ZrSrO3 in R3c by MS-B86bl => atomic volume 14.3 Å³/atom [expt.: ZrSrO3 (Pnma): volume 13.79 Å³/atom (diffraction)]